{"formula": "O6 P4 S1", "sg": "P2₁/c", "xc": "rVV10", "remark": "without LO-TO splitting", "highest optical phonon frequency at Γ [cm-1]": 895}
{"formula": "Y5CoLi4", "sg": "P4/mmm", "xc": "GGA-PBEsol", "heat of formation [eV per atom]": 0.10}
{"formula": "C14H18Br2At2N2", "sg": "P-1", "case": "at 1.5 GPa", "xc": "PET-MAD-S 1.6 (machine-learned potential)", "volume [Å³/atom]": 11.4}
{"formula": "cesium silver bismuth chloride double perovskite", "sg": "Fm3̄m", "case": "under biaxial strain of -1.5% in the (001) plane", "experimental value": "unstrained Cs2AgBiCl6 (Fm-3m): volume 31.43 Å³/atom (293 K, diffraction)", "xc": "vdW-DF-C09", "volume [Å³/atom]": 30.2}
{"formula": "Al3 Cu3 Ru1", "sg": "R3m", "case": "+2% [112̄0] uniaxial strain", "xc": "optPBE-vdW", "computed energy gap [eV]": 0.00}
{"formula": "hcp ruthenium metal", "case": "under biaxial strain of +0.8% in the (0001) plane", "experimental value": "unstrained Ru (P63/mmc): volume 13.55 Å³/atom (diffraction)", "xc": "SCAN", "volume [Å³/atom]": 13.5}
{"formula": "Ni4 Pt1 Ti1", "sg": "F4̄3m", "case": "at p = 10 GPa", "xc": "vdW-DF3-opt2", "volume [Å³/atom]": 11.5}
{"formula": "Ag7 Co3", "sg": "C2/m", "xc": "r²SCAN", "volume [Å³/atom]": 15.5}
{"formula": "B2 Mg1 Mn2", "sg": "I4/mmm", "xc": "r²SCAN", "remark": "doubtful: it relaxed to a cell whose proportions differ from the given one's by over 8%", "N(E) within ~0.2 eV of E_F [states/eV per atom]": 0.283, "spin polarization around the Fermi energy [%]": -28.37, "arithmetic mean of the Voigt and Reuss shear moduli [GPa]": 98.31, "VRH-averaged elastic modulus E [GPa]": 245.9, "C11 [GPa]": 261.1, "C12 [GPa]": 126.9}
{"formula": "Pt1 S8 Sn1 Ti2", "sg": "P3m1", "case": "under biaxial strain of -2.4% in the (0001) plane", "xc": "r2SCAN+rVV10", "ε_⊥ (normal to the (0001) plane) [%]": 1.970}
{"formula": "In1 Sc2 Se1", "sg": "R3m", "case": "using the Sc₂InS cell parameters", "xc": "mBEEF", "N(E) within ~0.2 eV of E_F [states/eV per atom]": 0.597, "average Fermi velocity [10⁵ m/s]": 3.565}
{"formula": "Al3 Co4 V1", "sg": "P4/mmm", "xc": "HISS", "remark": "doubtful: the cell isn't fully relaxed", "volume [Å³/atom]": 11.9}